Simulation summary

Sn3ZnTe4 (space group R-3m)
functional: r²SCAN
volume per atom: 29.9 Å3/atom

CdSiSe (space group P3m1), at a pressure of 1 GPa
functional: GGA-PBEsol
volume per atom: 20.2 Å3/atom

Ag₂Cd₂InGa (space group Pm), ε_biax = +1.2% in the (001) plane
functional: r2SCAN+D3(BJ)-ATM
volume per atom: 19.9 Å3/atom

PtMg₇ (space group Fm3̄m)
functional: r²SCAN
volume per atom: 19.6 Å3/atom

HfZrB (space group P2/m)
functional: r²SCAN
volume per atom: 16.6 Å3/atom

Rb2PbBr4 (space group C2/m)
functional: PET-MAD-S 1.6 (machine-learned potential)
remark: doubtful: it relaxed to a cell whose proportions differ from the given one's by over 8%
volume per atom: 37.5 Å3/atom

BaSr₂ZnSb₂O (space group I4mm)
functional: GGA-PBEsol
volume per atom: 30.7 Å3/atom

Al2B4SbPAs4 (space group Cm)
functional: MACE-MPA-0 (machine-learned potential)
volume per atom: 16.9 Å3/atom

Cu₂CdGeTe₄ (space group I4̄2m), ε_biax = +2.4% in the (001) plane
functional: PET-OMAD-S (machine-learned potential)
volume per atom: 28.5 Å3/atom

Mg2AgO6I (space group R3), R3 order with 100% unlike pairs
functional: SevenNet-0 (machine-learned potential)
volume per atom: 12.2 Å3/atom

ZnNi₃S₄ (space group P4̄3m)
functional: MACE-MPA-0 (machine-learned potential)
volume per atom: 17.5 Å3/atom

AlB2-type zirconium boride, -1% strain applied along the [11̄00] axis
functional: PET-OMat-S (machine-learned potential)
volume per atom: 10.2 Å3/atom
observed: unstrained ZrB2 (P6/mmm): volume = 10.18 Å³/atom (diffraction)

Sc₂TaC₂ (space group C2/c), ε_biax = -2% in the (001) plane
functional: GGA-PBEsol
volume per atom: 13.8 Å3/atom

PtMoSe₄ (space group C2/m)
functional: GFN1-xTB (tight binding)
remark: doubtful: it relaxed to a cell whose proportions differ from the given one's by over 8%
volume per atom: 19.6 Å3/atom

MnRhCoGe (space group F4̄3m), -2% strain applied along the [111] axis
functional: r²SCAN
volume per atom: 12.7 Å3/atom

La4Sc2O (space group I4/mmm)
functional: LDA
volume per atom: 28.7 Å3/atom

aluminium (space group Fm3̄m)
functional: rSCAN
volume per atom: 16.0 Å3/atom
observed: volume = 16.41 Å³/atom (diffraction)

Sn₇Ge₄C (space group P3m1)
functional: GFN1-xTB (tight binding)
volume per atom: 27.1 Å3/atom

SrFeRuO6 (space group P-31m)
functional: r²SCAN
volume per atom: 13.1 Å3/atom

Pb₂ZnOsO₆ (space group I4/m)
functional: MACE-MPA-0 (machine-learned potential)
volume per atom: 13.1 Å3/atom

Pb₂CdBeS₄ (space group P3m1)
functional: r²SCAN
volume per atom: 26.2 Å3/atom

Ni₆ZnIn (space group P6̄m2), antiferromagnetic order between adjacent (0001) planes
functional: r²SCAN
volume per atom: 11.9 Å3/atom

Sc5Co4Sn (space group P4/mmm)
functional: r²SCAN
remark: doubtful: it relaxed to a cell whose proportions differ from the given one's by over 8%
volume per atom: 17.0 Å3/atom

lanthanum orthochromite (space group R3̄c), ε_biax = +3% in the (101̄0) plane
functional: CHGNet 0.3.0 (machine-learned potential)
volume per atom: 12.5 Å3/atom
observed: unstrained LaCrO3 (R-3c): volume = 11.79 Å³/atom (diffraction)